DFT results

Calculations on In2Pd (I4/mcm) (+1.6% biaxial strain in the (100) plane) with MACE-MPA-0 (machine-learned potential) yield an E(ε) − E(0) of 2.944 meV atom⁻¹ and a mean biaxial stress (tension positive) of 1.382 GPa.
With r²SCAN, we obtain for MgO2S6Zn7 (P3m1) a hole effective mass (harmonic mean over directions) of 0.528 m_0, a maximum zone-centre vibrational frequency of the computational cell of 534.5 cm-1 and an energy of mixing ΔE_mix (reference states: MgZn7O8 and MgZn7S8, both in space group P3m1) of 56.38 meV atom⁻¹.
Calculations on Cu2Sb-type MnAlGe (P4/nmm) (-2% biaxial strain in the (110) plane) with r²SCAN yield an a-axis lattice constant of 3.838 Å, a unit-cell parameter c of 5.858 Å, a density ρ of 5.951 g cm⁻³, a mean NN distance of 2.482 Å, a shortest Al–neighbor distance in the first coordination shell of 2.458 Å and a distance from Al to its farthest first-shell neighbor of 2.755 Å. Experiment gives unstrained MnAlGe (Cu2Sb type, P4/nmm) a = 3.914, c = 5.933 Å. Experiment gives unstrained MnAlGe (tetragonal, P4/nmm) a density of 5.65 g/cm³.
Calculations on Pb4S2SeTe (Pmmm) with optB88-vdW yield a V/N of 31.1 Å^3/atom.
With PBEsol+DMFT, we obtain for Li3O4Rh (Cmmm) (remark: not the ground state) a largest lasting magnetic moment of any d shell in the paramagnetic regime of 1.103 Bohr magnetons and a maximum equal-time d-shell moment of 1.706 Bohr magnetons.
With r²SCAN, we obtain for Ag4Al3GaSc4 (Imm2) a density ρ of 5.642 g cm⁻³, a mean NN distance of 2.736 Å, an a-axis lattice constant of 4.499 Å, a b-axis length of 12.81 Å, a unit-cell parameter c of 7.784 Å and an avg. distance from Ga to its 3 NNs of 2.606 Å.
Calculations on In2Ga3N5 (Imm2) with GGA-PBEsol yield a longitudinal acoustic velocity (polycrystalline average) of 6.383 km/s, a shear sound speed (polycrystalline) of 3.472 km/s and a θ_D from elastic constants of 491.8 K.
Calculations on ordered AlAs0.6Sb0.4 (Imm2) (+1% biaxial strain in the (001) plane) with SCAN yield a V/N of 25.5 Å^3/atom.
With MACE-MPA-0 (machine-learned potential), we obtain for ordered Ga0.25Al0.75N (P3m1) a V/N of 10.9 Å^3/atom.
Calculations on Cd3ZnSTe3 (R3m) (-3% biaxial strain in the (11-20) plane) with HSE yield a softest optical mode frequency at q = 0 (negative if unstable) of 24.13 cm-1.
Calculations on GePdSiTi (Pmn21) with PET-MAD-S 1.6 (machine-learned potential) yield a formation energy per atom of -0.39 eV/atom.
Calculations on CuHf3Ru2 (P4/mmm) with GGA-PBEsol yield a bulk modulus K of 182 GPa.
Calculations on Bi2CdSn (I-42d) with MS-B86bl yield a V/N of 38.5 Å^3/atom.
With GGA-PBEsol, we obtain for CaMgO2 (Pmmn) (+2.4% biaxial strain in the (001) plane) (remark: without LO-TO splitting) a highest Γ-point phonon frequency of 514 cm-1.
With r²SCAN+SOC, we obtain for ordered Sn0.1Ge0.3Si0.6 (R3m) (+1.2% biaxial strain in the (0001) plane) a V/N of 22.7 Å^3/atom.
With r²SCAN, we obtain for KNaPbHgCl6 (R3) an electron effective mass of 0.70 m_0.
With PET-OMAD-S (machine-learned potential), we obtain for Cd2Rb2S4Sr (C2/m) (+1% biaxial strain in the (001) plane) an E(ε) − E(0) of 1.041 meV atom⁻¹ and a mean biaxial stress (tension positive) of 0.594 GPa.
Calculations on zinc-blende CdSe (F-43m) (-2% biaxial strain in the (110) plane) with LDA yield a softest optical mode frequency at q = 0 (negative if unstable) of 181.1 cm-1.
Calculations on CdIn2S4 (I-42m) with PBE0+SOC yield a calculated band gap E_g of 3.00 eV. Experimentally, CdIn2S4 (thiospinel, Fd-3m) has a band gap of 2.3 eV (powder, UV-vis/NIR diffuse reflectance).
With HISS, we obtain for hexagonal PdTe (remark: without LO-TO splitting) a highest Γ-point phonon frequency of 183 cm-1.
Calculations on YAu2Si2 (I4/mmm) (on the lattice of YCu2Si2) with GGA-PBEsol yield a density of states within about 0.2 eV of the Fermi energy of 0.189 states/eV per atom.
With r²SCAN, we obtain for RbAlSiO4 (I-4) a formation energy per atom of -3.05 eV/atom.
With GGA-PBEsol, we obtain for CsPt2Se3 (R-3m) a formation energy per atom of -0.65 eV/atom.
With HSE, we obtain for LiNSeSr2 (P4/mmm) a calculated lowest direct band-gap energy E_dir of 1.252 eV and a hole effective mass (harmonic mean over directions) of 0.763 m_0.